{"formula": "CrVO4-type PVO4", "case": "ferromagnetic order", "xc": "hybrid DFT (HSE06)", "net spin moment [Bohr magnetons per atom]": 0.33}
{"formula": "κ-Fe3AlC", "sg": "Pm-3m", "xc": "AM05", "net spin moment [Bohr magnetons per atom]": 0.32}
{"formula": "CuVSSe", "sg": "Pmm2", "xc": "DFT-PBEsol", "net spin moment [Bohr magnetons per atom]": 0.50}
{"formula": "KTiSe2", "sg": "R3m", "case": "-4.5% biaxial strain in the (0001) plane", "xc": "DFT-PBEsol", "net spin moment [Bohr magnetons per atom]": 0.00}
{"formula": "cubic TlCrF3", "xc": "DFT-PBE", "net spin moment [Bohr magnetons per atom]": 0.80}
{"formula": "Co3Pd", "sg": "P-6m2", "xc": "DFT-PBEsol", "net spin moment [Bohr magnetons per atom]": 1.38}
{"formula": "NiCu", "sg": "Pm-3m", "xc": "rSCAN", "net spin moment [Bohr magnetons per atom]": 0.13}
{"formula": "Fe5Co4Ni", "sg": "Cmmm", "case": "+0.8% biaxial strain in the (001) plane", "xc": "RPBE", "net spin moment [Bohr magnetons per atom]": 2.15, "expt.": "unstrained Fe5Co4Ni (alloy, Im-3m): saturation moment per atom = 2.126 μB (300 K, VSM saturation at room temperature)"}
{"formula": "Cs2CoSe2", "sg": "Ibam", "xc": "hybrid DFT (HSE06)", "remark": "not the ground state", "net spin moment [Bohr magnetons per atom]": 0.60}
{"formula": "NdGaGe", "sg": "P-6m2", "xc": "DFT (r2SCAN)", "remark": "not the ground state", "net spin moment [Bohr magnetons per atom]": 1.17}
{"formula": "RbMnTe2", "sg": "I-4m2", "xc": "SCAN", "net spin moment [Bohr magnetons per atom]": 1.00}
{"formula": "Mn3O4", "sg": "Fd-3m", "xc": "DFT (r2SCAN)", "net spin moment [Bohr magnetons per atom]": 1.86, "expt.": "Mn3O4 (body-centred tetragonal, I41/amd): saturation moment per atom = 0.264 μB (0 K)"}